{"compound": "Cl6Cs2Pt", "space_group": "Fm-3m", "system": "-0.75% strain applied along the [001] axis", "method": "DFT-PBE", "lowest optical-branch frequency at the BZ center (negative for an imaginary mode) [cm-1]": 42.14, "relative permittivity εr (electronic contribution, averaged over directions)": 2.928, "direction-averaged n(0)": 1.711, "extraordinary minus ordinary refractive index": 0.000, "lab value": "unstrained Cl6Cs2Pt (cubic I1_1, Fm-3m): refractive index = 1.757 (at 589 nm)"}
{"compound": "As4GaSc3", "space_group": "P3m1", "method": "DFT-PBEsol", "lowest optical-branch frequency at the BZ center (negative for an imaginary mode) [cm-1]": 34.81}
{"compound": "ZrSnS4", "space_group": "Cmmm", "method": "PET-OMat-S (machine-learned potential)", "lowest optical-branch frequency at the BZ center (negative for an imaginary mode) [cm-1]": -39.23}
{"compound": "ordered In0.75Ga0.25P0.5As0.5", "space_group": "Pmm2", "method": "DFT-r2SCAN", "lowest optical-branch frequency at the BZ center (negative for an imaginary mode) [cm-1]": 55.34}
{"compound": "ordered ZnS0.2Se0.4Te0.4", "space_group": "R3m", "method": "Stillinger-Weber (force field)", "lowest optical-branch frequency at the BZ center (negative for an imaginary mode) [cm-1]": 41.61}
{"compound": "CuPt-ordered GaP0.5As0.5", "system": "+2% equibiaxial strain in (0001), other strain components zero", "method": "GFN1-xTB (tight binding)", "lowest optical-branch frequency at the BZ center (negative for an imaginary mode) [cm-1]": 60.72}
{"compound": "ordered Hg0.5Zn0.5Se0.5Te0.5", "space_group": "R3m", "system": "-3% strain applied along the [0001] axis", "method": "Stillinger-Weber (force field)", "lowest optical-branch frequency at the BZ center (negative for an imaginary mode) [cm-1]": 56.55}
{"compound": "InGaN2", "space_group": "R3m", "method": "GFN1-xTB (tight binding)", "lowest optical-branch frequency at the BZ center (negative for an imaginary mode) [cm-1]": 77.24}
{"compound": "ordered In0.5Al0.5P0.5As0.5", "space_group": "R3m", "system": "(0001) in-plane biaxial strain of -2%", "method": "PET-OMAD-S+D3(BJ) (machine-learned potential)", "lowest optical-branch frequency at the BZ center (negative for an imaginary mode) [cm-1]": 55.00}
{"compound": "N2SnZn", "space_group": "P3m1", "method": "revPBE", "lowest optical-branch frequency at the BZ center (negative for an imaginary mode) [cm-1]": 81.25}
{"compound": "cubic BaO3Ti", "space_group": "Pm-3m", "system": "-2.4% strain along [110], no Poisson relaxation", "method": "DFT-PBE", "lowest optical-branch frequency at the BZ center (negative for an imaginary mode) [cm-1]": -235.9}
{"compound": "HORb", "space_group": "Cmcm", "system": "+2% equibiaxial strain in (001), other strain components zero", "method": "DFT-PBE", "lowest optical-branch frequency at the BZ center (negative for an imaginary mode) [cm-1]": -72.86}
{"compound": "Sr2TiBiO6", "space_group": "P4/mmm", "method": "SevenNet-0 (machine-learned potential)", "lowest optical-branch frequency at the BZ center (negative for an imaginary mode) [cm-1]": -240.7}
{"compound": "LiTe2Y", "space_group": "R-3m", "method": "DFT (LDA)", "lowest optical-branch frequency at the BZ center (negative for an imaginary mode) [cm-1]": 97.77}
{"compound": "Au7Pd", "space_group": "Cmmm", "method": "PET-OMAD-S (machine-learned potential)", "lowest optical-branch frequency at the BZ center (negative for an imaginary mode) [cm-1]": 61.54}
{"compound": "AlInO3", "space_group": "R3c", "system": "keeping the InGaO3 lattice", "method": "DFT-PBE", "lowest optical-branch frequency at the BZ center (negative for an imaginary mode) [cm-1]": 126.7}
{"compound": "CuAu-type In0.5Ga0.5P", "method": "PET-MAD-S 1.6 (machine-learned potential)", "lowest optical-branch frequency at the BZ center (negative for an imaginary mode) [cm-1]": 85.33}
{"compound": "Al2NP", "space_group": "P3m1", "method": "DFT-PBEsol", "remark": "doubtful: the k-mesh, or the interpolation on it, may be too coarse", "lowest optical-branch frequency at the BZ center (negative for an imaginary mode) [cm-1]": 141.8}
{"compound": "PbO", "system": "sheet", "method": "DFT (LDA)", "lowest optical-branch frequency at the BZ center (negative for an imaginary mode) [cm-1]": 56.23}
{"compound": "CdMgO3Zn", "space_group": "P3m1", "system": "(0001) in-plane biaxial strain of -0.5%", "method": "MACE-MPA-0 (machine-learned potential)", "lowest optical-branch frequency at the BZ center (negative for an imaginary mode) [cm-1]": 29.93}
{"compound": "CoCuPt", "space_group": "P3m1", "method": "PET-OMat-S (machine-learned potential)", "lowest optical-branch frequency at the BZ center (negative for an imaginary mode) [cm-1]": 88.43}
{"compound": "N2TaZr", "space_group": "P-6", "method": "PET-OMAD-S (machine-learned potential)", "lowest optical-branch frequency at the BZ center (negative for an imaginary mode) [cm-1]": 167.0}
{"compound": "ordered Ge0.5Si0.5O2", "space_group": "Cmmm", "system": "applied [001]–[010] shear of +3%", "method": "DFT (LDA)", "lowest optical-branch frequency at the BZ center (negative for an imaginary mode) [cm-1]": 180.9, "relative permittivity εr (electronic contribution, averaged over directions)": 3.845, "direction-averaged n(0)": 1.961}
{"compound": "ordered In0.5Al0.5Bi", "space_group": "Amm2", "method": "PW91", "lowest optical-branch frequency at the BZ center (negative for an imaginary mode) [cm-1]": 24.25}
{"compound": "wurtzite BN", "system": "(0001) in-plane biaxial strain of +1.5%", "method": "DFT-PBE", "lowest optical-branch frequency at the BZ center (negative for an imaginary mode) [cm-1]": 472.7}
{"compound": "hexagonal Rb3Sb", "space_group": "P63/mmc", "method": "DFT-PBEsol", "lowest optical-branch frequency at the BZ center (negative for an imaginary mode) [cm-1]": 30.28}
{"compound": "GaTe", "system": "isolated sheet, +2.4% equibiaxial in-plane strain", "method": "DFT-r2SCAN", "lowest optical-branch frequency at the BZ center (negative for an imaginary mode) [cm-1]": 46.53}
{"compound": "O10Sn3Ti2", "space_group": "Cmmm", "method": "rigid-ion Morse (force field)", "lowest optical-branch frequency at the BZ center (negative for an imaginary mode) [cm-1]": 88.68}
{"compound": "CuAu-ordered Ga0.5Al0.5N", "space_group": "P-4m2", "system": "(110) in-plane biaxial strain of -1.5%", "method": "DFT-PBE", "lowest optical-branch frequency at the BZ center (negative for an imaginary mode) [cm-1]": 251.9, "relative permittivity εr (electronic contribution, averaged over directions)": 5.182, "lab value": "Ga0.5Al0.5N (alloy, P63mc): electronic permittivity = 4.4 (film, in the basal plane, infrared ellipsometry)"}
{"compound": "S8Sn3Zr", "space_group": "R-3m", "system": "+1.5% equibiaxial strain in (0001), other strain components zero", "method": "DFT-r2SCAN", "lowest optical-branch frequency at the BZ center (negative for an imaginary mode) [cm-1]": 24.07}
{"compound": "ordered W0.5Mo0.5", "space_group": "Cmmm", "system": "(001) in-plane biaxial strain of -1.2%", "method": "MACE-MPA-0 (machine-learned potential)", "lowest optical-branch frequency at the BZ center (negative for an imaginary mode) [cm-1]": 156.8}
{"compound": "cubic BaO3Sn", "space_group": "Pm-3m", "system": "(110) in-plane biaxial strain of +1.2%", "method": "DFT-PBE", "lowest optical-branch frequency at the BZ center (negative for an imaginary mode) [cm-1]": 107.0}